First-principles data

SevenNet-0+D3(BJ) (machine-learned potential) predicts that magnesium metagermanate (MgGeO3) (R32) has a V/N of 9.8 A^3/atom. In experiments on MgGeO3 (C2/c), the volume is 10.88 Å³/atom (293 K, diffraction).
PET-OMAD-S+D3(BJ) (machine-learned potential) gives Ge2SiN4 (Cc) (+2.4% biaxial strain parallel to (001)) a V/N of 10.9 A^3/atom.
SevenNet-0 (machine-learned potential) predicts that ordered In0.25Ga0.75As (Pm) has a V/N of 25.2 A^3/atom.
PET-OMat-S (machine-learned potential) predicts that NaN3 (C2/m) (at 4.5 GPa) has a V/N of 12.7 A^3/atom.
PBEsol gives YGa4N5 (R-3m) a V/N of 10.4 A^3/atom.
PET-OMAD-S (machine-learned potential) predicts that TaNi2 (I4/mmm) (at 9 GPa) has a V/N of 12.3 A^3/atom. When TaNi2 (I4/mmm) at ambient pressure is measured, the volume is 13.23 Å³/atom (diffraction).
r²SCAN gives Co3Zn2O8 (P63mc) (+1% biaxial strain in the (0001) plane) a V/N of 9.9 A^3/atom.
PET-MAD-S 1.6 (machine-learned potential) gives ThCr2Si2-type BaRu2As2 (I4/mmm) (-2.25% biaxial strain in the (001) plane) a V/N of 21.0 A^3/atom.
PBEsol gives CsPbBrCl2 perovskite (P4/mmm) (-1% biaxial strain parallel to (100)) a V/N of 36.3 A^3/atom.
PET-OMAD-S (machine-learned potential) gives ScCu2 (I4/mmm) (at 5 GPa) a V/N of 13.9 A^3/atom.
PBE+U gives Co2NiBi6O18 (P321) a V/N of 13.1 A^3/atom.
PBE gives GeCO4 (Cc) a V/N of 12.6 A^3/atom.
CHGNet 0.3.0+D3(BJ) (machine-learned potential) predicts that WMoS2Se2 (R3m) (at 2 GPa) has a V/N of 18.0 A^3/atom.
PBEsol gives LaYCu2Sb4 (P4mm) a V/N of 23.0 A^3/atom.
PET-OMat-S (machine-learned potential) predicts that ordered W0.75Mo0.25 (R-3m) has a V/N of 16.1 A^3/atom.
PET-OMat-S (machine-learned potential) gives AlVC2 (P3m1) (-2% axial strain in the [0001] direction) a V/N of 10.6 A^3/atom.
PBE predicts that ordered Al0.5In0.5 (Imma) has a V/N of 22.3 A^3/atom.
r2SCAN+rVV10 predicts that ordered Mg0.75Zn0.25O (R-3m) has a V/N of 9.3 A^3/atom.
PET-OMat-S (machine-learned potential) predicts that ordered MnS0.5Se0.5 (P-6m2) (at 10 GPa) has a V/N of 14.4 A^3/atom.
PBEsol predicts that β-NaS (P63/mmc) (-3% biaxial strain in the (11-20) plane) has a V/N of 20.7 A^3/atom. When unstrained NaS (R-3m) is measured, the volume is 26.23 Å³/atom (diffraction).
PBEsol gives CrMoN2 (P-3m1) (+1% biaxial strain in the (0001) plane) a V/N of 9.0 A^3/atom.
MACE-MPA-0 (machine-learned potential) gives PbIn (I-4m2) a V/N of 30.8 A^3/atom.
SevenNet-l3i5 (machine-learned potential) predicts that cobalt monoboride (CoB) (Pnma) has a V/N of 7.8 A^3/atom. As measured, it has a volume of 7.86 Å³/atom (diffraction).
PBEsol gives RbNb4O5F (P4/mmm) a V/N of 13.2 A^3/atom.
PBE predicts that Al4P2AsSb (Cm) (-1.5% axial strain in the [010] direction) has a V/N of 23.5 A^3/atom.
CHGNet 0.3.0+D3(BJ) (machine-learned potential) gives AlBN2 (Pmc2_1) (+2% axial strain in the [100] direction) a V/N of 8.1 A^3/atom.
PET-OMat-S (machine-learned potential) gives L12 FeNi3 (Pm-3m) a V/N of 11.0 A^3/atom. Experimentally, FeNi3 (Pm-3m) has a volume of 11.14 Å³/atom (diffraction).
LDA predicts that hcp La (P63/mmc) has a V/N of 35.3 A^3/atom. Experimentally, La (Fm-3m) has a volume of 37.30 Å³/atom (diffraction).
PBE gives GaSb2P2As (P3m1) (remark: doubtful: it relaxed to a cell whose proportions differ from the given one's by over 8%) a V/N of 30.6 A^3/atom.
LDA gives ZrTiV2N4 (P2/m) (remark: doubtful) a V/N of 9.4 A^3/atom.
PBE+D3(BJ) gives Re4S5Se3 (Pm) a V/N of 18.3 A^3/atom.
PET-OMat-S (machine-learned potential) gives In3Al2BN6 (P31m) a V/N of 12.3 A^3/atom.